orthorhombic HfN3NbTa (Imm2), at 16 GPa by GGA-PBEsol → computed band gap 0.00 eV
ZrPt3Se8 (P2/m), -0.8% biaxial strain in the (001) plane by PBE+D3(BJ) → lattice constant a 6.321 Å, lattice constant b 3.722 Å, lattice constant c 10.85 Å, density 8.511 g/cm³, mean distance to the nearest neighbour 2.548 Å, shortest distance from Zr to its first shell of neighbours 2.681 Å
In4GaAl3N8 (Cm), -0.5% biaxial strain in the (001) plane by PET-OMat-S (machine-learned potential) → energy relative to the unstrained cell 0.541 meV/atom, mean in-plane stress, positive in tension -1.341 GPa
alpha-C2SiTi3, +1% uniaxial strain along [1-100], other dimensions held by r²SCAN → density of states within about 0.4 eV of the Fermi level 0.304 states/eV per atom, energy relative to the unstrained cell 1.325 meV/atom, uniaxial stress, positive in tension 3.707 GPa
orthorhombic GeN2Zn (Pna2_1), +2.4% biaxial strain in the (001) plane by GGA-PBE → longest distance from Zn to its first shell of neighbours 2.120 Å, strain normal to the (001) plane -1.083 %
WMoS4 (P-6m2), +1% biaxial strain in the (0001) plane by GFN1-xTB (tight binding) (remark: doubtful: it relaxed to a cell whose proportions differ from the given one's by over 8%) → lowest optical phonon at the zone centre (negative if imaginary) 22.86 cm⁻¹
Zn3Bi2 (Pn-3m) by GGA-PBEsol → lattice constant a 6.442 Å, density 7.630 g/cm³, mean distance to the nearest neighbour 2.789 Å, shortest distance from Zn to its first shell of neighbours 2.789 Å, longest distance from Zn to its first shell of neighbours 2.789 Å
Cs2SeBr3I3 (R3m) by GGA-PBE → volume 42.8 Å³/atom
tetragonal AsIn2N (P-4m2) by PET-OMAD-S (machine-learned potential) (remark: without LO-TO splitting) → highest zone-center phonon 411 cm-1
MnAu2 (I4/mmm) by GGA-PBEsol → density of states within about 0.2 eV of the Fermi level 0.312 states/eV per atom, mean Fermi velocity 8.156 10⁵ m/s, spin polarisation near the Fermi level 0.45 %, largest spin moment on one atom 3.713 μB [measured: ordered moment 3.6 μB (powder, for Mn, 0 K, neutron diffraction)]
orthorhombic CdGe4O10Zn (Amm2), on the lattice of CdZnSn4O10 by GGA-PBEsol → density of states within about 0.4 eV of the Fermi level 0.255 states/eV per atom
tetragonal AlGaSb2 (P-4m2) by AM05 → bulk modulus 52 GPa
rhombohedral MnPSe3 (R-3) by DFT-LDA → computed band gap 0.60 eV [measured: band gap 2.5 eV]
FeScO3 (R32) by GGA-PBEsol (remark: not the ground state) → density 4.555 g/cm³, mean distance to the nearest neighbour 2.007 Å, lattice constant a 5.183 Å, lattice constant c 13.99 Å, mean distance from the Sc site to its 6 nearest neighbours 2.106 Å
cubic BaTiO3 (Pm-3m) by GGA-PBE → bulk modulus 161 GPa [measured: bulk modulus 200 GPa (cubic perovskite)]
monoclinic SSeSn4Te2 (Pm), +0.8% biaxial strain in the (001) plane by r²SCAN → energy relative to the unstrained cell 0.519 meV/atom, mean in-plane stress, positive in tension 0.339 GPa